Within hybrid DFT (HSE06), Al4Cu2CoPt [I4/mmm, no. 139] (remark: doubtful: it includes the strain energy of another functional's geometry) is found to have an E_form of -0.47 eV/atom.

ordered CaAs1.75P0.25 [Cm, no. 8] was studied in DFT (r2SCAN), where its Debye temperature (elastic) equals 318.4 K.

A (010)-oriented surface of ZnIrZr2 [P2_1/m, no. 11] (8.6-Å-thick slab) was studied in PET-OMat-S (machine-learned potential), where its γ_surf equals 1.70 J/m^2.

Co5V4 [I4/mmm, no. 139] was studied in N12, where its DOS near EF (about ±0.4 eV) equals 1.225 states/eV per atom.

A (001)-oriented surface of Au2Ca5 [C2/c, no. 15] (11.4-Å-thick slab) was studied in PET-MAD-S 1.6 (machine-learned potential), where its γ_surf equals 0.73 J/m^2.

A neutral Pd antisite on the Au site (next to 4 Al, 8 Au and 1 Pd) in AlAu3Pd [C2/m, no. 12] (supercell of 30 atoms) was studied in DFT (r2SCAN), where its average outward displacement of the defect's nearest neighbors equals -0.026 Å and its greatest distance moved by any host atom equals 0.057 Å.

A (100)-oriented surface of TlSe-type In0.5Ga0.5Te (12.4-Å-thick slab) was studied in HISS, where its VBM depth below vacuum equals 5.56 eV.

LiC2HO2 [P-1, no. 2] was studied in hybrid DFT (HSE06), where its volume equals 10.0 Å³/atom. In experiments on LiC2HO2 (P-1), the volume is 9.79 Å³/atom (120 K, diffraction).

The (100) surface of Ti2Co [I4/mmm] (11.8 Å film) was studied in BEEF-vdW, where its work function Φ equals 3.91 eV.

Ca6Eu [R-3, no. 148] was studied in hybrid DFT (HSE06), where its magnetic moment equals 1.16 Bohr magnetons per atom.

Within DFT (r2SCAN), substitutional Pb on the Mg site in CuIrMg4 [I422, no. 97] (substituted fraction x = 1/32) is found to have a DOS near EF (about ±0.4 eV) of 0.291 states/eV per atom.

Neutral interstitial Sb in Ga3As2Sb [R3, no. 146] (24-atom supercell, referenced to the pure elements) was studied in AM05 (remark: doubtful: it includes the strain energy of another functional's geometry), where its E_f equals 3.35 eV.

Within r2SCAN+SOC, a (001)-oriented surface of Rh2Ta [Cmcm, no. 63] (5.8-Å-thick slab) is found to have a work function Φ of 4.71 eV.

A neutral Sb antisite on the Pd site in Cu4PdSb [F-43m, no. 216] (24-atom supercell, referenced to the pure elements) was studied in DFT-PBEsol, where its E_f equals 0.53 eV.

Within DFT-PBEsol, neutral interstitial P in La3PSe2 [C2/m, no. 12] (36-atom supercell, referenced to the pure elements) is found to have an E_f of 1.57 eV.

Within optB86b-vdW, a neutral Sb-site vacancy in ZrHfSbAs [P6_3mc, no. 186] (supercell of 32 atoms) is found to have a DOS near EF (about ±0.4 eV) of 0.416 states/eV per atom.

Ge substituting for Al in Al2Te5 [C2/m] (1 in 10) was studied in TASK, where its total magnetization of the cell equals 0.986 μB and its maximum spin magnetic moment on a single atom equals 0.170 μB.

A (100)-oriented surface of theta-alumina [C2/m, no. 12] (11.5-Å-thick slab) was studied in DFT (r2SCAN), where its VBM depth below vacuum equals 7.22 eV.

Within SevenNet-0 (machine-learned potential), Al3CuAg [I4mm, no. 107] is found to have a volume of 15.4 Å³/atom.

Within DFT-PBEsol, SnCu4Sr2Ge3 [P-4m2, no. 115] is found to have a DOS near EF (about ±0.4 eV) of 0.410 states/eV per atom.

A (001)-oriented surface of InZn2La [Pmma, no. 51] (23.0-Å-thick slab) was studied in DFT (LDA) (remark: doubtful: it includes the strain energy of another functional's geometry), where its γ_surf equals 0.77 J/m^2.

IrPTe [Pmn21] was studied in DFT (r2SCAN), where its volume equals 19.3 Å³/atom.

Substitutional Cd on the Al site (next to 8 Al, 2 Cu and 2 Ti) in Al9CuAgTi [P4mm, no. 99] (substituted fraction x = 1/36) was studied in TM, where its DOS near EF (about ±0.4 eV) equals 0.404 states/eV per atom.

A (100) thin film of Pt8Fe (approximately 8 Å thick, {110} in cubic notation) was studied in hybrid DFT (HSE06), where its calculated E_gap equals 0.00 eV.